Simulation summary

[r2SCAN meta-GGA] tetragonal KNaSe (potassium sodium selenide) (P4/nmm): lowest zone-center optical phonon frequency (negative if imaginary) = 82.79 1/cm, mean high-frequency relative permittivity = 3.532, zero-frequency electronic refractive index (directional average) = 1.879, extraordinary minus ordinary refractive index = -0.004
[BLYP] tetragonal intermetallic RhAg4 (I4/m), uniaxial [001] strain of +2.4%, laterally clamped: N(E) within ~0.2 eV of EF = 0.528 states/eV per atom, strain energy per atom = 3.849 meV per atom, applied uniaxial stress (σ > 0 for tension) = 2.526 GPa
[HSE06 hybrid DFT] tetragonal intermetallic RuRhGa2 (P4/mmm), constrained to the RuRhAl2 lattice: calculated bandgap = 0.0 eV
[r2SCAN meta-GGA] tetragonal magnesium indium telluride (I-42m): lowest zone-center optical phonon frequency (negative if imaginary) = 50.26 1/cm
[optB88-vdW] hexagonal LuAuGe (lutetium gold germanide) (P63mc), uniaxial [1-100] strain of +2%, laterally clamped: N(E) within ~0.2 eV of EF = 0.178 states/eV per atom
[r2SCAN meta-GGA] CdInPSe (R3m), on the lattice of CdInPS: calculated minimum direct energy gap = 1.208 eV
[r²SCAN+D3(BJ)] tetragonal Cs2SeI4 (I4/mmm), biaxially strained by +2.4% in the (001) plane: ε(0) = 7
[PET-MAD-S 1.6 (machine-learned potential)] tetragonal Rh2PdSb (rhodium palladium antimonide) (I4/mmm): volume per atom = 15 Å³ per atom
[r2SCAN meta-GGA] Cs2NaScH6 (Fm-3m): effective mass of electrons = 0.97 m_e
[optB86b-vdW] cubic intermetallic ScPdAg4 (F-43m): N(E) within ~0.2 eV of EF = 0.700 states/eV per atom
[DFT-LDA] AgIn2AsS2 (I-4m2), at 1 GPa (remark: without LO-TO splitting): maximum zone-center phonon frequency (no LO-TO splitting) = 305 1/cm
[MACE-MPA-0 (machine-learned potential)] trigonal MgCd2Zn3Se6 (magnesium cadmium zinc selenide) (P3m1): elastic constant C44 = 14.53 GPa, Poisson's ratio (Voigt–Reuss–Hill average) = 0.331, speed of sound (longitudinal, polycrystalline) = 3.840 km/s, shear sound speed (polycrystalline) = 1.928 km/s, Debye temperature from elastic constants = 216.3 K
[DFT (PBEsol)] tetragonal Au2AlGaS4 (gold aluminum gallium sulfide) (I-4): formation energy = -0.5 eV per atom
[DFT (PBEsol)] orthorhombic intermetallic ZrRhPdAu (Pmmm): formation energy = -0.8 eV per atom
[SevenNet-0 (machine-learned potential)] CaBi2SO3 (Cm): maximum zone-centre vibrational frequency of the computational cell = 447.9 1/cm
[DFT (PBEsol)] hexagonal LuIn2GaO6 (lutetium indium gallium oxide) (P-6m2): calculated minimum direct energy gap = 1.492 eV
[LAK] triclinic NaScGeBr3Cl3 (P1) (remark: doubtful: it includes the strain energy of another functional's geometry): formation energy = -1.8 eV per atom
[r2SCAN meta-GGA] monoclinic Mg2Cd2Hg2Te3S3 (C2): VRH shear modulus G = 15.34 GPa, E_VRH = 41.49 GPa, maximum zone-centre vibrational frequency of the computational cell = 337.1 1/cm, mixing enthalpy with respect to Imm2 MgCdHgS3 and Imm2 MgCdHgTe3 = 23.41 meV per atom, Poisson's ratio (Voigt–Reuss–Hill average) = 0.353, speed of sound (longitudinal, polycrystalline) = 3.517 km/s
[r2SCAN meta-GGA] hexagonal intermetallic MoRu3 (P63/mmc), constrained to the MoCo3 lattice (remark: without LO-TO splitting): maximum zone-center phonon frequency (no LO-TO splitting) = 376 1/cm
[SCAN+rVV10] trigonal RbGaGeCl6 (P312): calculated bandgap = 3.2 eV
[PET-OMAD-S (machine-learned potential)] tetragonal intermetallic Ti2Pd (P4/nmm): volume per atom = 16 Å³ per atom [lab value: Ti2Pd (I4/mmm): volume 16.00 Å³/atom (diffraction)]
[TM] trigonal CdCo2O3 (cadmium cobalt oxide) (P3m1) (remark: not the ground state): volume per atom = 13 Å³ per atom
[HISS] tetragonal intermetallic VPd2Ag (P4/mmm): lowest zone-center optical phonon frequency (negative if imaginary) = 88.75 1/cm
[HSE06 hybrid DFT] rhombohedral LuCoH6 (lutetium cobalt hydride) (R-3m), biaxially strained by +1.5% in the (0001) plane: calculated minimum direct energy gap = 3.405 eV
[OFR2] 3R-niobium disulfide: N(E) within ~0.2 eV of EF = 0.956 states/eV per atom, avg. Fermi velocity vF = 2.127 10⁵ m/s
[PET-OMAD-S+D3(BJ) (machine-learned potential)] rhombohedral Sb2Se2Te (R-3m), pressure: 3 GPa: volume per atom = 25 Å³ per atom [lab value: Sb2Se2Te (R3m) at ambient pressure: volume 28.79 Å³/atom (diffraction)]
[HSE06 hybrid DFT] CoAl3 (P4/mmm): formation energy = -0.2 eV per atom [lab value: CoAl3 (phase not stated): formation enthalpy -36.4 kcal/mol (298 K)]
[r2SCAN meta-GGA] rhombohedral CaZn3SeTe3 (R3m): lattice parameter along the a axis = 4.382 angstrom, c lattice constant = 43.70 angstrom, ρ_calc = 4.784 g/cm3, mean NN distance = 2.621 angstrom, minimum distance from Zn to its nearest neighbors = 2.465 angstrom, maximum distance from Zn to its first-shell neighbors = 2.682 angstrom
[AK13] hexagonal NaCaLuH6 (sodium calcium lutetium hydride) (P-6), (0001) in-plane biaxial strain of -1.5%, no out-of-plane cell relaxation: mean high-frequency relative permittivity = 3.404, zero-frequency electronic refractive index (directional average) = 1.845, extraordinary minus ordinary refractive index = 0.069
[r²SCAN+rVV10] Hf2CSn (R3m): N(E) within ~0.2 eV of EF = 0.330 states/eV per atom, avg. Fermi velocity vF = 6.756 10⁵ m/s
[r²SCAN+rVV10] Hf2AlN MAX phase: formation energy = -1.2 eV per atom
[r2SCAN meta-GGA] Na2InGaSe4 (I-4): lowest zone-center optical phonon frequency (negative if imaginary) = 54.49 1/cm